Computed values

When Li3Cr3Te4I4 (space group R3m) is calculated with r2SCAN, the magnetic anisotropy field μ₀H_K calculated self-consistently with r²SCAN is -22.4 T, the hardness parameter κ from self-consistent r2SCAN calculations is 0.00, the upper bound on (BH)_max from self-consistent r2SCAN is 0 kJ/m³ and the magnetic polarization (J = μ_0M) from r2SCAN is 0.26 T. We ran r²SCAN+U on monoclinic Fe9Cr3O16 (space group C2/m, no. 12) and found that its net magnetization is 0.29 Bohr magnetons per atom. We ran PBEsol on LiMgGaH6 (space group P1) and found that its net magnetization is 0.00 Bohr magnetons per atom. We ran r2SCAN on tetragonal RbMnSb2 (space group I4/mmm, no. 139) and found that its maximum on-site magnetic moment is 4.08 Bohr magnetons, its magnetization is 0.00 T, its magnitude of the spin polarisation of the Fermi-level density of states is 0.0 % and its magnetic energy difference ΔE = E_other − EFM (lowest-energy other order) is -139 meV per magnetic atom. When rhombohedral Ni2Co3O8 (space group R-3m, no. 166) is calculated with r2SCAN, the cell volume per atom is 9.8 Å³ per atom. When tetragonal BiZnO2Br (space group P4mm, no. 99) is calculated with optB86b-vdW, the density ρ is 6.73 g/cm3 and the energy relative to competing phases is 61 meV/atom. We ran r²SCAN+rVV10 on monoclinic TlAgCdSe2 (space group P2/m, no. 10) and found that its bulk modulus K is 41 GPa. When monoclinic NaMnO2 (space group P2_1/c, no. 14) is calculated with r2SCAN, the maximum on-site magnetic moment is 3.23 Bohr magnetons, the magnetization is 0.00 T and the magnetic energy difference ΔE = E_other − EFM (lowest-energy other order) is -43 meV per magnetic atom. In experiments on NaMnO2 (C2/m), the ordered moment is 2.92 μB (for Mn, neutron powder diffraction). We ran HSE06 on monoclinic MgS2O6 (space group P2_1/c, no. 14) and found that its calculated energy gap is 7.39 eV. We ran PBE0 on delta-AlO(OH) (space group Pmn2_1, no. 31) and found that its calculated energy gap is 8.63 eV. When monoclinic K2HgBr4 (space group P2_1/m, no. 11) is calculated with r²SCAN+rVV10, the calculated energy gap is 2.67 eV. When Li2ZnGeSe4 (space group I-4) is calculated with HSEsol, the calculated lowest direct bandgap is 2.94 eV, the density ρ is 4.26 g/cm3 and the energy relative to competing phases is -20 meV/atom. Experiment gives Li2ZnGeSe4 (Pc) a band gap of 2.5 eV (powder, diffuse reflectance). Experiment gives Li2ZnGeSe4 (monoclinic, Pc) a density of 4.193 g/cm³ (calculated from X-ray cell). We ran PBE on tetragonal HfCo2Ge2 (space group I4/mmm, no. 139) and found that its bulk modulus K is 167 GPa. When orthorhombic Ac3Pt4Ge4 (space group Immm, no. 71) is calculated with r2SCAN, the ΔHf is -1.06 eV/atom. When cubic Ra2MgMoO6 (space group Fm-3m, no. 225) is calculated with r2SCAN, the net magnetization is 0.00 Bohr magnetons per atom. When CrB-type YCo (space group Cmcm) is calculated with PBE, the net magnetization is 0.00 Bohr magnetons per atom. Measurements on YCo (amorphous) find a saturation moment per atom of 0.3 μB (film, 4.2 K). We ran HSE06 on rhombohedral In2Po2Te (space group R3m, no. 160) and found that its calculated lowest direct bandgap is 0.41 eV. When LiCrTiO4 (space group Imma) is calculated with PBEsol+DMFT at 600 K, paramagnetic, the maximum instantaneous local moment along a single axis (DMFT) is 3.06 Bohr magnetons, the largest PM-state long-lived site magnetic moment along one axis calculated with DMFT is 2.9 Bohr magnetons and the PM-phase electronic gap within DMFT is 2.4 eV. We ran r2SCAN on trigonal ordered Na1.5Li0.5Bi (space group P321, no. 150) and found that its density ρ is 5.00 g/cm3, its crystal binding energy relative to isolated atoms is 2.05 eV/atom and its electronic density of states at the Fermi level N(EF) is 0.18 per eV per atom. We ran HSE06 on tetragonal RbIn2Sn2As5 (space group P-4m2, no. 115) and found that its calculated energy gap is 0.00 eV. We ran r²SCAN+rVV10 on triclinic TaTe2Br6 (space group P-1, no. 2) and found that its ΔHf is -0.72 eV/atom. When orthorhombic LaOsIrSi (space group Cmcm, no. 63) is calculated with r2SCAN, the cell volume per atom is 19.3 Å³ per atom. We ran r2SCAN on BaSr2SnSe4 (space group Cm) and found that its calculated energy gap is 1.26 eV. We ran r²SCAN+rVV10 on Cs3Ni2O5 (space group Cm) (remark: the magnetic order is undecided) and found that its maximum on-site magnetic moment is 1.77 Bohr magnetons and its magnetization is 0.05 T. When monoclinic Si2B2O7 (space group Cm, no. 8) is calculated with HSE06, the ΔHf is -2.71 eV/atom. When cubic LiBC (space group F-43m, no. 216) is calculated with HSE06, the ΔHf is 0.19 eV/atom. We ran r2SCAN on hexagonal ordered LaHg1.5Cd0.5 (space group P6/mmm, no. 191) and found that its maximum on-site magnetic moment is 0.12 Bohr magnetons, its magnetization is 0.03 T, its magnitude of the spin polarisation of the Fermi-level density of states is 25 % and its magnetic energy difference ΔE = E_other − EFM (lowest-energy other order) is 4.8 meV per magnetic atom. When monoclinic LiCr2O4 (space group C2/m, no. 12) is calculated with PBE+U, the density ρ is 4.00 g/cm3 and the electronic density of states at the Fermi level N(EF) is 0.60 per eV per atom. We ran r²SCAN+U on orthorhombic GaVO4 (space group C222_1, no. 20) and found that its density ρ is 2.82 g/cm3. When Li2V(PO4)F2 (space group P-1) is calculated with r²SCAN+U, the density ρ is 3.38 g/cm3 and the energy relative to competing phases is 28 meV/atom. We ran PBEsol+DMFT at 600 K on Zn2Fe3O8 (space group R-3m) (double counting: following, kelvin: 600) and found that its share of the density of states projected onto magnetic ions at the poorer edge of that gap is 44 %. We ran r2SCAN on orthorhombic ZnTaO3F (space group Amm2, no. 38) and found that its density ρ is 7.52 g/cm3, its energy relative to competing phases is 19 meV/atom and its crystal binding energy relative to isolated atoms is 5.86 eV/atom.